| Crystal | Space group | Case | Theory | Result | experiment |
|---|---|---|---|---|---|
| Li2Al2SiGe3O12 | P1 | - | HSE06@PBE | theoretical energy band gap 5.47 eV | - |
| ordered Cd0.5Zn0.5S | P3m1 | - | DFT (PBEsol) | unit cell dimension a 3.932 Å; c 13.04 Å | - |
| NaAgN2O4 | Cm | - | SevenNet-l3i5 (machine-learned potential) | E_form -0.54 eV atom⁻¹ | - |
| ordered Sn0.25Si0.25Ge0.5(11-20) surface | P3m1 | film thickness: 8.2 Å, termination: H | DFT (PBEsol) | surface energy referenced to the bulk and molecular H2 0.288 J m-2 | - |
| rock-salt PbTe | - | - | DFT (PBEsol) | cell volume per atom 33.4 Å^3/atom | volume 33.61 Å³/atom (298 K, diffraction) |
| In2ScAlN4 | Cm | - | DFT (PBE) | unit cell dimension a 12.55 Å; lattice parameter b 3.436 Å; c 6.013 Å; density 5.215 g cm⁻³; average nearest-neighbor distance 2.020 Å; β (conventional cell) 118.5 degrees | - |
| NbSnS4 | P-3m1 | Te substituting for S (next to 3 Nb), 1 in 16 | DFT (PBEsol) | mean density of states in a window of roughly ±0.4 eV centred on EF 0.311 states/eV per atom | - |
| bcc Fe(111) surface | - | slab thickness = 5.7 Å | DFT (PBEsol) | theoretical energy band gap 0.00 eV | bulk Fe (Im-3m): band gap 0 eV (a metal, no gap) |